Computed values

diarsenic triselenide in P2$_{1}$/c, 2D form, layer number N = 1
functional: DFT (LDA)
theoretical E$_{g}$^dir: 1.588 eV
experimental value: bulk As2Se3 (phase not stated): smallest direct gap 2.2 eV (single crystal, optical absorption and photoconduction)

AlGa3As4 in Cm
functional: DFT (LDA)
theoretical E$_{g}$^dir: 0.647 eV
experimental value: Ga0.75Al0.25As (alloy, F-43m): band gap 1.81 eV (film, 300 K, direct, reflectivity)

HgP4 in P21/c, (010) surface, 15.6 Å film
functional: r²SCAN+rVV10
theoretical E$_{g}$^dir: 0.714 eV

AlIn$_{2}$P$_{3}$ in Cc
functional: HSE06@PBE
theoretical E$_{g}$^dir: 2.189 eV

indium(II) sulfide in P$\bar{6}$m2, 2D form, 2L
functional: PBE0@PBE
theoretical E$_{g}$^dir: 2.829 eV
experimental value: bulk InS (β, orthorhombic): smallest direct gap 2.58 eV

GeSiO4 in P-421m, (100) surface, 6.5 Å film
functional: HSE06@PBE
theoretical E$_{g}$^dir: 4.666 eV

Ge$_{2}$BiSbTe$_{5}$ (010) surface in Cm, 12.1-Å-thick slab
functional: DFT-HSE06
theoretical E$_{g}$^dir: 1.037 eV

Ge3SSeTe (010) surface in Cm, no. 8, 6.0 Å film
functional: rev-vdW-DF2
theoretical E$_{g}$^dir: 0.872 eV

InBP$_{2}$ (11$\bar{2}$0) surface in R3m, 7.4-Å-thick slab
functional: DFT-PBE
theoretical E$_{g}$^dir: 0.757 eV

theta-aluminum(III) oxide (110) surface, 8.6-Å-thick slab
functional: PBE0@PBE
theoretical E$_{g}$^dir: 5.749 eV
experimental value: bulk Al2O3 (hR10, R-3c): band gap 8.7 eV (ceramic, >99% purity)

ordered CdSe$_{0.5}$Te$_{0.5}$ in P3m1
functional: DFT-PBE
theoretical E$_{g}$^dir: 0.252 eV

rock-salt barium monosulfide (110) surface in Fm$\bar{3}$m, 20.2-Å-thick slab
functional: DFT-HSE06
theoretical E$_{g}$^dir: 2.588 eV
experimental value: bulk BaS (NaCl type, Fm-3m): smallest direct gap 3.94 eV (single crystal, 2 K, direct gap at X point)

aluminium nitride, film, in (110) orientation,, slab thickness of about 9 Å
functional: DFT-PBE
theoretical E$_{g}$^dir: 1.052 eV

ordered Cd$_{0.5}$Zn$_{0.5}$Se (11$\bar{2}$0) surface in R3m, 4.2-Å-thick slab
functional: revPBE+D3(BJ)
theoretical E$_{g}$^dir: 2.326 eV
experimental value: bulk Cd0.5Zn0.5Se (alloy, F-43m): band gap 2.1 eV (experimental value quoted from Adachi's 2009 compilation)

InGaSe2 in R3m, sheet, 3 layers
functional: PBE+D3(BJ)
theoretical E$_{g}$^dir: 0.809 eV

zinc-blende aluminium antimonide (110) surface, 10.8-Å-thick slab
functional: DFT (LDA)
theoretical E$_{g}$^dir: 1.163 eV
experimental value: bulk AlSb (F-43m): smallest direct gap 2.27 eV (300 K)